Compound & Symmetry & System & Theory & Remark & Ionization energy [eV] & observed \\
\hline
tetragonal barium tin tetrafluoride & - & nanosheet, 1L & PBE+D3(BJ) & - & 5.57 & - \\
InGaSeTe & #160 & nanosheet, 2-layer & HSE06@PBE & doubtful & 5.18 & - \\
MgCdTe2 & P3m1 & (11-20) surface, 9.3 Å film & HSE06@PBE & - & 6.11 & - \\
vacancy-ordered double perovskite rubidium hexachlorostannate(IV) & #225 & (111) face, t$_{film}$ = 17.5 Å & PBE0@PBE & - & 8.27 & - \\
monoclinic ZrO2 & P21/c & (010) surface, 7.9 Å film & GGA-PBE & - & 3.73 & - \\
(010)-oriented Hg$_2$Zn$_3$SeTe$_4$ surface & #44 & t$_{film}$ = 4.3 Å & DFT-LDA & - & 5.05 & - \\
(110)-oriented Li$_3$PS$_2$Se$_2$ surface & #42 & t$_{film}$ = 5.8 Å & GGA-PBE & - & 5.45 & - \\
(11$\bar{2}$0)-oriented MgZnSSe surface & #156 & t$_{film}$ = 12.1 Å & DFT-LDA & - & 6.11 & - \\
(010)-oriented Zn$_3$S$_2$Se surface & #44 & t$_{film}$ = 5.8 Å & r²SCAN & - & 5.93 & - \\
Li2BiNbO6 & R-3 & (11-20) surface, 10.3 Å film & vdW-DF-cx & - & 7.15 & - \\
chalcopyrite MgSiAs2 & I-42d & (110) surface, 10.5 Å film & DFT-LDA & - & 5.38 & - \\
In2SeS & P3m1 & sheet, 3 layers & revPBE+D3(BJ) & doubtful & 5.61 & - \\
(010)-oriented SnGe$_2$STe$_2$ surface & #8 & t$_{film}$ = 4.2 Å & WC & - & 4.83 & - \\
(110)-oriented zinc-blende gallium monoarsenide surface & #216 & t$_{film}$ = 6.0 Å & PW91 & - & 4.94 & ionisation energy 5.5 eV (zinc blende, single crystal, (110) face, cleaved in UHV) \\
NaLaO$_2$ (sodium lanthanum oxide) & #141 & (001) face, t$_{film}$ = 8.5 Å & GGA-PBEsol & - & 3.32 & - \\
(100)-oriented Te$_2$Se surface & #5 & t$_{film}$ = 7.2 Å & PBE+D3 & doubtful: the k-points may have missed a band edge, or a crossing of bands & 4.90 & - \\
SnGeBi$_4$Te$_8$ & #12 & nanosheet, 1L & DFT-LDA & - & 5.19 & - \\
GaN (gallium mononitride) & - & (001) slab, ~8 Å thick, outermost Ga replaced by Al & HSE06@PBE & - & 5.70 & - \\
1T-hafnium(IV) selenide & - & nanosheet, 2-layer & r2SCAN+rVV10 & - & 5.80 & - \\
Li4NH & I41/a & (001) surface, 12.3 Å film & PBE0@PBE & - & 3.60 & - \\
Ge2SSe & Pmc21 & sheet, 2 layers & rev-vdW-DF2 & doubtful & 4.91 & Ge2SSe (alloy, Pnma): ionisation energy 5.6 eV (XPS) \\
BiSb$_3$Se$_4$Te$_2$ & - & nanosheet & HSE & - & 6.00 & - \\
MgZn3O4 & P3m1 & (11-20) surface, 8.1 Å film & HSE & - & 6.97 & - \\
(0001)-oriented A-type scandium sesquioxide surface & - & t$_{film}$ = 16.7 Å & GGA-PBEsol & - & 6.95 & - \\
(0001)-oriented trigonal tellurium surface & - & t$_{film}$ = 6.0 Å & PBE+D3(BJ) & - & 5.50 & Te (P3121): ionisation energy 4.9 eV (photoemission threshold) \\
Li$_2$HfF$_6$ (lithium hexafluorohafnate) & #162 & (11$\bar{2}$0) face, t$_{film}$ = 5.0 Å & HSE06@PBE & - & 10.34 & - \\
(10$\bar{1}$0)-oriented MgLiP surface & #189 & t$_{film}$ = 5.7 Å & LAK & - & 4.10 & - \\
(11$\bar{2}$0)-oriented ScZnAlO$_4$ surface & #160 & t$_{film}$ = 6.5 Å & HSEsol & - & 6.51 & - \\
As$_3$SbSe$_3$Te$_3$ & - & nanosheet & r²SCAN & doubtful & 5.52 & - \\
HfMoN2 & P-6m2 & (11-20) surface, 4.4 Å film & GGA-PBE & - & 3.52 & - \\
wurtzite InP & P63mc & (10-10) surface, 10.7 Å film & GGA-PBE & - & 5.04 & InP (F-43m): ionisation energy 5.85 eV \\
(100)-oriented Sc$_2$InAl$_2$N$_5$ surface & #12 & t$_{film}$ = 17.6 Å & DFT-LDA & - & 4.25 & - \\